Compound	Symmetry	System	Theory	Result	measured
Pt3Ge	Imma	-	PBEsol	energy of formation -0.3 eV per atom	-
PuRu3C	Pm-3m	-	PBEsol	net moment 0.8 μB per atom	-
PtSr2	R-3m	-	PBEsol	energy of formation -0.6 eV per atom	-
Bi2Si3O9	P63/m	-	r2SCAN	lattice constant a 6.836 Å; lattice constant c 9.518 Å; density 5.572 g/cm³; mean distance to the nearest neighbour 1.696 Å; shortest distance from O to its first shell of neighbours 1.614 Å; longest distance from O to its first shell of neighbours 1.648 Å	-
Ce2AsCl2I	P4mm	ε_[001] = +1%, uniaxial	LAK	theoretical band gap 0.0 eV	-
antiperovskite SnBa3O	-	ε_biax = -3% in the (001) plane	PET-MAD-S 1.6 (machine-learned potential)	energy relative to the unstrained cell 16.73 meV/atom; mean in-plane stress, positive in tension -2.886 GPa	-
HgSn3TeSe3	Amm2	-	r2SCAN	density 6.885 g/cm³; mean distance to the nearest neighbour 2.892 Å; lattice constant a 4.213 Å; lattice constant b 12.47 Å; lattice constant c 8.455 Å; mean distance from the Hg site to its 6 nearest neighbours 3.065 Å	-
Nb4AlSn	I422	-	HSE06	energy of formation -0.1 eV per atom	-
RbSc5Te8	C2/m	+2% uniaxial strain along [100], other dimensions held	HSE06	theoretical smallest direct gap 1.315 eV	-
PdFe3Ir3	Cmcm	-	PBEsol+DMFT	largest lasting moment of a d shell in the paramagnet 2.345 μB; largest instantaneous moment of a d shell 2.660 μB	-
CdTe	R-3m	-	HSE06+D3(BJ)	volume 31 Å³ per atom	CdTe (F-43m): volume 34.01 Å³/atom (diffraction)
NiMn2TiO6	R3	-	HSE06	theoretical band gap 2.7 eV	-